Crystal, Space group, System, Functional, Remark, Average volume per atom [Å3/atom], experimental value
Ta2Se8I, I422, -, GGA-PBE, -, 28, -
WTi₃Si₄, Pmm2, -, r²SCAN, -, 15, -
Zr₂TiO₆, P3̄m1, -, rigid-ion Morse (force field), -, 11, -
Ta₂Se₅, I4/mmm, -, GGA-PBE, -, 40, -
nickel, Fd3̄m, at 4.5 GPa, WC, -, 11, "Ni (Fm-3m) at ambient pressure: volume = 10.94 Å³/atom (293 K, diffraction)"
SiPd, F4̄3m, -, GGA-PBEsol, doubtful, 19, SiPd (Pnma): volume = 14.65 Å³/atom (diffraction)
SnGe₂Si₅, P3m1, +0.8% biaxial strain in the (0001) plane, rev-vdW-DF2, -, 23, -
BaV₂O₄, Pca2₁, -, PBE+U, -, 14, -
Ru₄RhCo₃, Pmm2, -, SevenNet-l3i5 (machine-learned potential), -, 13, -
rock-salt InN, Fm-3m, -, GGA-PBEsol, doubtful, 12, InN (P63mc): volume = 15.39 Å³/atom (diffraction)
L21 NbFe₂Al, -, -0.75% biaxial strain in the (001) plane, PET-OMat-S (machine-learned potential), -, 13, -
Cd₂Mg₆S₅Se₃, P3m1, +1.5% biaxial strain in the (0001) plane, PET-OMAD-S+D3(BJ) (machine-learned potential), -, 24, -
copper(I) chromite, C2/m, -0.5% biaxial strain in the (001) plane, GGA-PBEsol, -, 10, unstrained CuCrO2 (R-3m): volume = 10.91 Å³/atom (diffraction)
NbTaCSi, R3m, -, r²SCAN, -, 14, -
Ti2CGe MAX phase, P63/mmc, +1% uniaxial strain along [0001], r²SCAN, -, 13, -
calcium difluoride, P4₂/mnm, -, GGA-PBEsol, -, 16, CaF2 (Fm-3m): volume = 13.59 Å³/atom (diffraction)
AgBiSeTe, R3m, -1.2% biaxial strain in the (11-20) plane, CHGNet 0.3.0 (machine-learned potential), -, 32, -
Pb2TiSnO6, Pmm2, -1.5% biaxial strain in the (001) plane, GGA-PBEsol, -, 13, -
Hf₄CN₃, Cmmm, +2% biaxial strain in the (100) plane, r²SCAN, -, 12, -
SnSi₇C₈, P3m1, -, GFN1-xTB (tight binding), -, 12, -
O3-type NaCrS2, R-3m, -3% biaxial strain in the (0001) plane, r²SCAN, -, 17, "unstrained NaCrS2 (R-3m): volume = 17.77 Å³/atom (300 K, diffraction)"
1T-titanium(IV) selenide, -, at 1 GPa, LDA, -, 19, TiSe2 (P-3m1) at ambient pressure: volume = 21.60 Å³/atom (diffraction)
K2CuAs, Cmcm, -, GGA-PBE, -, 29, -
ScIn₂YN₄, P3m1, -3% biaxial strain in the (11-20) plane, MACE-MPA-0+D3(BJ) (machine-learned potential), -, 15, -
cubic sodium niobium oxide, -, -, PW91, -, 13, volume = 12.24 Å³/atom (diffraction)
KSbCuO₃, Imm2, -, SevenNet-0 (machine-learned potential), -, 14, -
W₂STe₃, P3m1, -, rev-vdW-DF2, -, 23, -
RuCo₂IrSi₈, Pmmm, -, MACE-MPA-0 (machine-learned potential), -, 14, -
SrAl₂HfO₆, I4̄2m, -, GGA-PBEsol, -, 10, -
PdWSe₄, P2/m, -, vdW-DF-cx, -, 21, -
B₂NAs, C2/m, -, GFN1-xTB (tight binding), -, 10, -
wüstite (ferrous oxide), -, -, GGA-PBE, -, 10, "volume = 10.12 Å³/atom (298 K, diffraction)"